Calculated properties

compound & symmetry & case & method & remark & top zone-centre optical mode [1/cm] & measured \\
\hline
MoSTe & - & two-dimensional (2D) nanosheet, ε$_{biax}$ = +2% in plane & Stillinger-Weber (force field) & without LO-TO splitting & 481 & - \\
orthorhombic ordered Mg$_{0.5}$Zn$_{0.5}$SnO$_{3}$ & Pmc2$_{1}$ & - & rigid-ion Morse (force field) & without LO-TO splitting & 785 & - \\
hexagonal GaHfN$_{2}$F & P$\bar{6}$m2 & - & PET-MAD-S 1.6 (machine-learned potential) & without LO-TO splitting & 859 & - \\
VNiP & F-43m & - & SevenNet-l3i5 (machine-learned potential) & without LO-TO splitting & 349 & - \\
rhombohedral BaCdF$_{4}$ & R$\bar{3}$m & - & PBEsol & without LO-TO splitting & 335 & - \\
tetragonal Sr$_{2}$MnAlO$_{6}$ & P4/mmm & - & SevenNet-l3i5 (machine-learned potential) & without LO-TO splitting & 579 & - \\
cubic Ca$_{3}$BaO & Pm$\bar{3}$m & - & SevenNet-0 (machine-learned potential) & without LO-TO splitting & 182 & - \\
InGaPAs & R3m & +1.5% biaxial strain in the (0001) plane & LDA & without LO-TO splitting & 318 & - \\
cubic germanium (Ge) & Ia$\bar{3}$ & - & PET-OMAD-S (machine-learned potential) & without LO-TO splitting & 250 & Ge (Fd-3m): highest zone-centre phonon = 301 cm⁻¹ (Raman spectroscopy) \\
tetragonal ZrNbCN & P4/mmm & - & PET-MAD-S 1.6 (machine-learned potential) & without LO-TO splitting & 569 & - \\
rhombohedral InGaO$_{3}$ & R3c & -0.8% axial strain in the [11$\bar{2}$0] direction & SevenNet-l3i5 (machine-learned potential) & without LO-TO splitting & 607 & - \\
orthorhombic CdCoF$_{4}$ & Cmmm & - & PET-OMat-S (machine-learned potential) & without LO-TO splitting & 461 & - \\
orthorhombic TiHf$_{2}$NbS$_{8}$ & Cmm2 & - & MACE-MPA-0 (machine-learned potential) & without LO-TO splitting & 373 & - \\
tetragonal CsPbBr$_{2}$Cl & P4/mmm & under biaxial strain of +1% in the (110) plane & LDA & without LO-TO splitting & 136 & - \\
vacancy-ordered double perovskite cesium titanium(IV) chloride & - & at 6 gigapascals & PBEsol & without LO-TO splitting & 350 & - \\
K2Ag2SeTe & P4mm & +2% biaxial strain in the (001) plane & PBE & without LO-TO splitting & 123 & - \\
2H-silver gallate & P6$_{3}$/mmc & under biaxial strain of -3.6% in the (0001) plane & PBE & without LO-TO splitting & 672 & unstrained AgGaO2 (3-layer polytype, R-3m): highest zone-centre phonon = 674 cm⁻¹ (powder, Raman) \\
Pb6S5Se & P-3m1 & - & LDA & without LO-TO splitting & 235 & - \\
NbS2 & P-3m1 & - & PBE+D3(BJ) & without LO-TO splitting & 406 & NbS2 (3-layer polytype, R3m): highest zone-centre phonon = 450 cm⁻¹ (Raman spectroscopy) \\
orthorhombic LaSO & Cmce & - & PBEsol & without LO-TO splitting & 502 & highest zone-centre phonon = 498 cm⁻¹ (powder, Raman) \\
SnSiO4 & Pmn21 & +1.5% biaxial strain in the (100) plane & PBEsol & without LO-TO splitting & 828 & - \\
tetragonal ordered Zr$_{0.5}$Hf$_{0.5}$N & P4/mmm & - & MACE-MPA-0 (machine-learned potential) & without LO-TO splitting & 455 & - \\
HfSiC2 & R3m & - & PET-OMAD-S (machine-learned potential) & without LO-TO splitting & 771 & - \\
fluorite-type lutetium dihydride & Fm$\bar{3}$m & - & CHGNet 0.3.0 (machine-learned potential) & without LO-TO splitting & 789 & highest zone-centre phonon = 1200 cm⁻¹ (powder, Raman spectroscopy) \\